Ca5Au4 (P21/c): theory against experiment

Volume. In the lab it is 26.10 Å³/atom (diffraction). Calculations give 25.7 Å³/atom with r2SCAN+rVV10, 26.83 Å³/atom with DFT-PBE and 26.19 Å³/atom with DFT-r2SCAN.